Computed values

GGA-PBE gives NbRh (space group P4/mmm) a V/N of 15.9 Å³/atom. In the lab, it shows a volume of 15.38 Å³/atom (diffraction).

SevenNet-l3i5 (machine-learned potential) gives LuTe$_{2}$ (space group No. 129) a V/N of 28.2 Å³/atom.